Simulation summary

| Crystal | Space group | System | Method | Remark | Result | lab value |
|---|---|---|---|---|---|---|
| trigonal ordered Mg0.5Cd0.5S | P3m1, no. 156 | in the MgCdSe2 lattice | HSE06@PBE | - | theoretical E_gap 2.36 eV | - |
| orthorhombic Sn2GeSiO8 | Cmmm, no. 65 | -1.5% biaxial (010) strain at constant perpendicular cell length | GGA-PBEsol | - | static dielectric constant ε_0 13.0 | - |
| orthorhombic NbWMo2Se8 | Pmm2, no. 25 | - | GFN1-xTB (tight binding) | - | cell volume per atom 18.9 Å³ per atom | - |
| B2 AlPd | Pm-3m | - | PET-MAD-S 1.6 (machine-learned potential) | - | cell volume per atom 14.2 Å³ per atom | - |
| Sn2GeSi | P-4m2 | - | GGA-PBEsol | doubtful | Voigt–Reuss–Hill shear modulus 29.99 GPa; Young's modulus E in the Hill approximation 76.52 GPa; elastic stiffness coefficient c11 101.8 GPa; elastic stiffness coefficient c12 25.25 GPa; elastic stiffness coefficient c13 42.73 GPa; elastic stiffness coefficient c33 86.45 GPa | - |
| CsCl-type LiAg | - | - | PET-OMAD-S (machine-learned potential) | - | Voigt–Reuss–Hill shear modulus 14.49 GPa; Young's modulus E in the Hill approximation 39.49 GPa; elastic stiffness coefficient c11 51.87 GPa; elastic stiffness coefficient c12 46.01 GPa; elastic stiffness coefficient c44 35.48 GPa; ν_VRH 0.363 | - |
| monoclinic Sc5AlN6 | C2/m, no. 12 | - | SevenNet-0+D3(BJ) (machine-learned potential) | - | lowest q = 0 optical phonon frequency ν_opt (minus sign if imaginary) 133.1 cm⁻¹ | - |
| orthorhombic TaNi3 | Pmmn, no. 59 | under uniaxial strain of -3.6% in the [010] direction, other dimensions fixed | GGA-PBE | - | mean nearest-neighbour distance 2.467 angstrom; minimum first-shell distance around Ni 2.464 angstrom; maximum first-shell bond length around nickel 2.683 angstrom | - |
| Na2Si2O5 | P4/mmm | +0.5% biaxial strain in the (100) plane | MACE-MPA-0+D3(BJ) (machine-learned potential) | - | elastic strain energy 0.137 meV atom⁻¹; avg. in-plane stress (+ = tension) 0.419 GPa | - |
| TaGeSi | P4/mmm | - | SevenNet-l3i5 (machine-learned potential) | - | formation energy per atom -0.21 eV atom⁻¹ | - |
| L12 Pd3Sn | Pm-3m, no. 221 | [111] axis strained uniaxially by +1% | MACE-MPA-0+D3(BJ) (machine-learned potential) | - | cell volume per atom 16.1 Å³ per atom | unstrained Pd3Sn (Pm-3m): volume = 15.61 Å³/atom (diffraction) |
| Co3Sn3Si | Cm | - | r2SCAN meta-GGA | - | cell volume per atom 16.6 Å³ per atom | - |
| cubic TiNiSi | F-43m, no. 216 | -3.6% biaxial (110) strain at constant perpendicular cell length | GW (G0W0@PBE) | - | theoretical E_gap 1.04 eV | - |
| HfN | Fm-3m | on the lattice of InN | PW91 | - | K_0 163 GPa | unstrained HfN (rock salt, Fm-3m): bulk modulus = 306 GPa |
| orthorhombic WMoSTe3 | Imm2, no. 44 | -3% biaxial strain parallel to (010) | rev-vdW-DF2 | - | avg. in-plane stress (+ = tension) -5.676 GPa | - |
| CaTiSiO5 | C2/c | +4.5% biaxial strain in the (100) plane | GGA-PBEsol | - | elastic strain energy 43.31 meV atom⁻¹; avg. in-plane stress (+ = tension) 12.49 GPa | - |